We ran r2SCAN+rVV10 on NbSeI3 [C2/c] and found that its volume is 33.8 Å3/atom. When LiB3N6 [P31m] is calculated with DFT-PBE, the volume is 13.2 Å3/atom. We ran DFT-r2SCAN on yttrium copper germanide (YCuGe) [P63/mmc] and found that its volume is 19.3 Å3/atom. We ran rev-vdW-DF2 on TlCdO2Cl [Pmmn] and found that its volume is 19.3 Å3/atom. When AgVO3 (silver metavanadate) [I41] is calculated with r2SCAN+U, the volume is 12.2 Å3/atom. In experiments on AgVO3 (C2/c), the volume is 14.08 Å³/atom (diffraction). When NaSnTeI [P4/nmm] is calculated with r2SCAN+rVV10, the volume is 32.5 Å3/atom. When cesium copper fluoride (Cs2CuF4) [I4/mmm] is calculated with DFT-r2SCAN, the volume is 18.9 Å3/atom. When cerium iridium beryllium silicide (CeIr2BeSi) [P4/nmm] is calculated with DFT-PBE, the volume is 16.3 Å3/atom. We ran DFT-r2SCAN on TlSbB2O6 [Ama2] and found that its volume is 13.1 Å3/atom. We ran r2SCAN+rVV10 on sodium barium silver telluride (NaBaAg2Te4) [P4mm] and found that its volume is 29.0 Å3/atom. When SrMnO4 (strontium manganate(VI)) [Pnma] is calculated with DFT-r2SCAN, the volume is 14.9 Å3/atom. When potassium lanthanum niobium oxide (K2LaNbO5) [P4/nmm] is calculated with DFT-r2SCAN, the volume is 17.2 Å3/atom.